Calculated properties

[HSE06] chalcopyrite AgGaSe2 (I-42d): calculated smallest direct gap = 1.39 eV, calculated band-gap energy (incl. SOC) = 1.33 eV, calculated density = 5.54 g/cm3, energy above the lowest-energy combination of other phases = -64 meV atom⁻¹; vs experiment: band gap = 1.7 eV (optical absorption edge), band gap = 1.8 eV (powder, optical band gap), density = 5.84 g/cm³ (chalcopyrite, X-ray)
[PBEsol] HfVGe (#139), (110) facet: surface formation energy = 2.24 J m⁻²
[r²SCAN] AgCu24Ti3Mo4Se32 (I-42m) (remark: the magnetic order is undecided): net spin moment = 0.00 μB per atom
[r2SCAN, with HSE06's ε∞] alpha-Gd2Si2O7: low-frequency dielectric constant = 13.4
[the study of a defect in HSE06 (with r2SCAN+rVV10's lattice and size correction)] Cd3Se2S (#9), interstitial H atom: HSE06 defect formation energy of interstitial hydrogen in the +1 charge state (Fermi level at the VBM, H2 gas reservoir) = 0.36 eV
[r²SCAN] Nb3Pd (Cmmm), (113) surface: surface formation energy = 2.27 J m⁻²
[r²SCAN] AuGa (#62), neutral Ga vacancy, Ga-rich limit: ΔE_f = 0.59 eV
[r²SCAN] TbOs2 (P63/mmc): formation energy per atom = -0.34 eV per atom
[r2SCAN+rVV10] ScAsTe (#62): elongation of the equilibrium crystal shape = 1.123, particle flatness (Wulff model) = 1.07, Wulff area fraction of the main facet family = 31 %, area-weighted mean surface energy from the Wulff construction = 0.81 J m⁻², ΔE_f (5 nm particle) = -0.995 eV per atom, equilibrium crystal shape (ECS) sphericity Ψ = 0.95
[r²SCAN] Sr4CuGa3 (#25): modulus of elasticity in shear = 14 GPa, E-modulus = 38 GPa
[r²SCAN] MnP-type IrSi (#62), isolated Ge impurity: heat of solution of germanium on the silicon sublattice = -0.25 eV, heat of solution of germanium on the silicon sublattice at the solubility limit = 0.02 eV, volume change per Ge atom substituting for Si = 2.2 Å^3, solute–vacancy binding energy of Ge substituting for Si = 0.19 eV
[r²SCAN] Sc4Te5 (#12): modulus of elasticity in shear = 32 GPa, E-modulus = 79 GPa
[r2SCAN+rVV10] Ac2SnTe (#141), (101) facet: surface formation energy = 0.78 J m⁻²
[r2SCAN+rVV10] ordered Hg0.5Cd0.5Te (#115): elongation of the equilibrium crystal shape = 1, particle flatness (Wulff model) = 1.33, Wulff area fraction of the main facet family = 34 %, area-weighted mean surface energy from the Wulff construction = 0.296 J m⁻², ΔE_f (5 nm particle) = -0.249 eV per atom, equilibrium crystal shape (ECS) sphericity Ψ = 0.91
[r²SCAN] Na4UMo4O16 (#88), (100) facet: surface formation energy = 0.49 J m⁻²
[r2SCAN, against HSE06's band edges] fergusonite LuNbO4, N dopant on an O site: classical barrier for nonradiative carrier capture = 1.20 eV, acceptor-related emission peak energy = 2.32 eV
[r²SCAN] ZrTaSb (#139): modulus of elasticity in shear = 47 GPa, E-modulus = 127 GPa
[r²SCAN] HfNb2Mo (#225): atomic volume = 18.0 Å^3/atom
[HSE06] FeB2O4 (C2/c): atomic volume = 8.0 Å^3/atom
[RPBE] Zr4CoN2 (#63), (130) facet: RPBE-calculated hydrogen adsorption energy ΔE_H* = -1.03 eV
[learned potential, on a structure that it relaxed and DFT didn't] Fe5Al4Si (#123), (105) facet: C adsorption energy from a machine-learned potential (geometry optimized with that potential, not DFT) = 2.38 eV, O adsorption energy from a machine-learned potential (geometry optimized with that potential, not DFT) = -0.98 eV, ΔΔE_ads(C − O) with both relaxation and energies from a machine-learning interatomic potential and no DFT relaxation = 3.36 eV
[HSE06 with spin-orbit coupling where it matters, averaged at 300 K, over all directions] Tl2ZnGeTe4 (#121): HSE06 mean hole effective mass m_h* = 0.57 mₑ
[r2SCAN+rVV10] beta-ZnC2O4: net spin moment = 0.00 μB per atom
[r2SCAN+rVV10] Sc6Mg2C (#225): atomic volume = 21.8 Å^3/atom